First-principles data

crystal & space group & system & functional & theoretical band gap [eV] & observed \\
\hline
SbVSe4 & P-6m2 & - & MS2 & 0.00 & - \\
GaN$_{3}$Sc$_{2}$ & P3m1, no. 156 & in the In$_{2}$GaN$_{3}$ lattice & BLYP & 2.17 & - \\
AlGaN$_{2}$ & P3m1, no. 156 & - & hybrid DFT (HSE06) & 4.13 & - \\
Ge$_{4}$Si$_{3}$Sn & Cm, no. 8 & - & PBE+rVV10L & 0.00 & - \\
Ag$_{3}$Ge$_{2}$Zn$_{3}$ & Pmm2, no. 25 & (001)-plane biaxial strain: +0.8% & DFT (r2SCAN) & 0.00 & - \\
InO$_{3}$Sc & R32, no. 155 & in the ScGaO$_{3}$ lattice & DFT (PBE) & 3.65 & - \\
Pb$_{3}$SeSnTe$_{3}$ & P4/mmm, no. 123 & +0.5% axial strain in the [110] direction & DFT (LDA) & 0.00 & - \\
cristobalite-type BPO4 & I-4 & - & AM05 & 7.45 & - \\
scandium tantalate & I-4m2, no. 119 & +1.5% axial strain in the [100] direction & hybrid DFT (HSE06) & 4.12 & - \\
AsCdClHg & P3m1, no. 156 & pressure: 1 GPa & DFT (PBE) & 0.00 & - \\
ZrNb2N3 & I4/mmm & on the lattice of TiNb2N3 & DFT (PBE) & 0.00 & - \\
L12 AgPt$_{3}$ & - & (110)-plane biaxial strain: +1.5% & DFT (PBEsol) & 0.00 & - \\
AlInN$_{3}$Sc & P3m1, no. 156 & - & hybrid DFT (HSE06) & 2.93 & - \\
ReSSe & P6$_{3}$mc, no. 186 & - & DFT (PBEsol) & 0.00 & ReSSe (alloy, P-1): optical gap 1.39 eV (exciton peak in optical absorption) \\
Ni$_{9}$PdPt$_{2}$ & Cmmm, no. 65 & - & DFT (PBE) & 0.00 & - \\
Ga$_{7}$InSSe$_{7}$ & P3m1, no. 156 & +1% axial strain in the [11-20] direction & revPBE+D3(BJ) & 0.73 & - \\
Mo$_{2}$NbS$_{8}$Ti & P3m1, no. 156 & -3% [1-100] uniaxial strain, lateral dimensions fixed & r2SCAN+rVV10 & 0.00 & - \\
InYAl2N4 & Pm & - & mBJ & 2.23 & - \\
C$_{3}$PbSi$_{2}$ & P6$_{3}$mc, no. 186 & - & HSE06@PBE & 1.27 & - \\
aluminium niobate & P-4m2, no. 115 & - & hybrid DFT (HSE06) & 3.47 & - \\
Mn$_{2}$SSe & P-6m2, no. 187 & +2% axial strain in the [1-100] direction & DFT (LDA) & 0.00 & - \\
CuInSe2 & I-42d & on the lattice of CuInS2 & mBJ & 0.76 & unstrained CuInSe2 (I-42d): band gap 1.04 eV (298 K) \\
Ge$_{2}$N$_{4}$Si & P2$_{1}$/m, no. 11 & (010)-plane biaxial strain: +1% & DFT (LDA) & 2.86 & - \\
InAlPSb & R3m & on the lattice of InGaPSb & DFT (PBE) & 0.00 & - \\
O$_{6}$Ti$_{2}$Zr & C2, no. 5 & - & hybrid DFT (HSE06) & 5.44 & - \\
wurtzite boron nitride & - & - & GW (G0W0 from PBE) & 6.87 & BN (hexagonal, P63/mmc): band gap 6.4 eV (approximate) \\
O$_{2}$SnZn & I4mm, no. 107 & - & PBE+D3(BJ) & 1.16 & - \\
Mg$_{3}$SSe$_{2}$ & P3m1, no. 156 & - & DFT (PBE) & 2.59 & - \\
vanadium diiodide & P-3m1, no. 164 & - & PBE+D3(BJ) & 1.00 & - \\
B2NP & R3m & +2% biaxial strain in the (0001) plane & GW (G0W0 from PBE) & 1.38 & - \\
Mg2Cd2ZnHgTe6 & C2 & -0.5% biaxial strain in the (100) plane & DFT (LDA) & 0.91 & - \\
AuIn & Imma & - & DFT (PBEsol) & 0.00 & AuIn (phase not stated): band gap 0 eV (a metal, no gap) \\